We ran r2SCAN on ErPt (P63/mmc) and found that its formation energy from the elements is -1.4 eV per atom. In the lab, ErPt (Pnma) shows a formation enthalpy of -237 kJ/mol (powder, direct synthesis calorimetry).
When trigonal Cd3Sn2TeI6Br2 (No. 164) is calculated with r2SCAN+rVV10, the formation energy from the elements is -0.7 eV per atom.